* NiSn2 (space group Pnma): PET-OMat-S (machine-learned potential) E_form -0.14 eV atom⁻¹
* CaTi2In4 intermetallic (space group No. 139): HSE03 calculated electronic band gap 0.00 eV
* RuRhCo3 intermetallic (space group No. 8): GGA-PBEsol E_form 0.10 eV atom⁻¹
* ordered HgS0.2Se0.2Te0.6 (space group No. 8), Cl_Te defect (site 3 of 3), 1 in 9: r²SCAN (remark: doubtful: the moment doesn't fit the electron count, so bands are partly filled on this k-mesh) M_tot per cell 0.556 μ_B, maximum atom-resolved spin moment 0.049 μ_B
* BaTi2Nb2O6 (space group Cmmm), F substituting for O (6-fold site), 1 in 18: GGA-PBEsol substitutional energy -0.25 eV
* C15 TaV2 (space group Fd-3m), Cd substituting for V, 1 in 16: DFT-LDA DOS within ~0.4 eV of E_F 0.969 states/eV per atom
* Y3RuNi2 intermetallic (space group No. 123), (101) surface plane, 12.7 Å film: GGA-PBEsol DOS within ~0.2 eV of E_F 0.694 states/eV per atom
* ordered In0.5Al0.5N (space group No. 31), neutral V_N defect (site 3 of 4), 32-atom cell: HSE calculated largest gap near E_F 2.076 eV, calculated E_LUMO − E_HOMO 0.000 eV, maximum atom-resolved spin moment 0.033 μ_B; vs measured: In0.5Al0.5N (alloy, wurtzite, P63mc): optical gap 2.56 eV (film, sputtered on sapphire, degenerate n-type 10^20-10^21 cm-3, Burstein-Moss shifted)
* SrPtPd2As (strontium platinum palladium arsenide) (space group No. 12), Ba_Sr defect, 1 in 6: r²SCAN substitutional energy 0.22 eV
* Ta2Nb5 intermetallic (space group No. 166), (0001) surface plane, 19.9 Å film: DFT-LDA DOS within ~0.2 eV of E_F 1.315 states/eV per atom
* Ga1 In2 S1 Se2 (space group No. 156), neutral V_Ga defect (site 1 of 2), 36-atom cell: HSE06+D3(BJ) calculated largest gap near E_F 0.521 eV, calculated E_LUMO − E_HOMO 0.000 eV
* Ag4Cu intermetallic (space group No. 123): PET-MAD-S 1.6 (machine-learned potential) cell volume per atom 16.2 Å^3/atom
* SrTe (strontium telluride) (space group No. 194), (10-10) surface plane, 11.9 Å film: optPBE-vdW EA 3.43 eV; vs measured: SrTe (Fm-3m): electron affinity 2.4 eV (temperature dependence of conductivity and thermionic emission)
* Pt4In intermetallic (space group No. 74), (001) surface plane, 13.9 Å film: HISS DOS within ~0.2 eV of E_F 0.435 states/eV per atom
* BaAg2Al (space group R-3m), (11-20) surface, 11.4 Å film: r²SCAN mean nearest-neighbour distance 2.855 Å, slab thickness between the outermost nuclei 9.484 Å, shortest interatomic contact 2.645 Å
* NbFeRh6 intermetallic (space group No. 123), Ni_Fe defect, 1 in 4: r²SCAN DOS within ~0.4 eV of E_F 0.834 states/eV per atom, spin polarisation near the Fermi level -3.66 %, M_tot per cell 13.79 μ_B, maximum atom-resolved spin moment 3.452 μ_B